According to GGA-PBEsol, In3PAs2 in Imm2 (remark: doubtful) has an elastic-constant Debye temperature T_D of 244.9 K.
At the GGA-PBE level, NiAgF₄ in No. 65 (remark: doubtful) shows a ρ_calc of 4.953 g/cc, a b-axis lattice constant of 7.278 Å and an average distance from the Ag site to its 6 nearest neighbors of 2.351 Å.
At the DFT-LDA level, Ti₂CaSrO₆ in No. 121 shows a theoretical direct band gap of 2.212 eV.
At the PET-OMat-S (machine-learned potential) level, Cd₂SO in No. 123 (biaxially strained by +1% in the (110) plane) shows a cell volume per atom of 18 Å³/atom.
According to MACE-MPA-0+D3(BJ) (machine-learned potential), NaCl-type RbBr (pressure: 4 GPa) has a cell volume per atom of 34 Å³/atom. Experiment gives RbBr (Fm-3m) at ambient pressure a volume of 40.65 Å³/atom (diffraction).
At the rev-vdW-DF2 level, NiO in No. 129 shows a N(E) within ~0.4 eV of E_F of 0.863 states/eV per atom.
According to GGA-PBEsol, Ta₂LiCsO₆ in No. 225 has a cell volume per atom of 13 Å³/atom.
At the CHGNet 0.3.0 (machine-learned potential) level, ZnAg in No. 221 (with the lattice vectors of CuZn) shows a G_H of 46.62 GPa, a Hill-averaged Young's modulus of 133.2 GPa, a stiffness matrix element C11 of 337.8 GPa, a stiffness matrix element C12 of 296.1 GPa, a stiffness matrix element C44 of 79.29 GPa and a ν (Hill average) of 0.428.
At the Stillinger-Weber (force field) level, Zn₃CdS₄ in No. 215 (with the lattice vectors of CdZn₃Se₄) shows a bulk modulus B_0 of 53 GPa.
According to GGA-PBE, perovskite RbMnF3 in Pm-3m (remark: not the ground state) has a theoretical electronic band gap of 1.6 eV.
At the GGA-PBEsol level, Zn2SSe in P-4m2 (-0.5% uniaxial strain along [100]) shows a length of lattice vector c of 5.515 Å, a ρ_calc of 4.842 g/cc, a nearest-neighbor distance averaged over all atoms of 2.358 Å, a minimum first-shell distance around Zn of 2.335 Å and a longest Zn–X distance (X = first-shell neighbor) of 2.424 Å.
At the GGA-PBE level, MgGeZn₂O₄ in No. 8 shows an E_f of -1.6 eV per atom.
At the GFN1-xTB (tight binding) level, SiGe₃ in No. 156 shows a cell volume per atom of 24 Å³/atom.
At the HSE06@PBE level, HfO2 in Pca21 shows a theoretical direct band gap of 6.602 eV. In experiments on HfO2 (monoclinic, P21/c), the smallest direct gap is 5.61 eV (powder, 300 K, diffuse reflectance).
According to PBE+U, FeLiBO₃ in No. 9 has an E_f of -2.3 eV per atom.
According to MS2, NaCl-type NaI has a cell volume per atom of 33 Å³/atom. Experimentally, it has a volume of 33.90 Å³/atom (diffraction).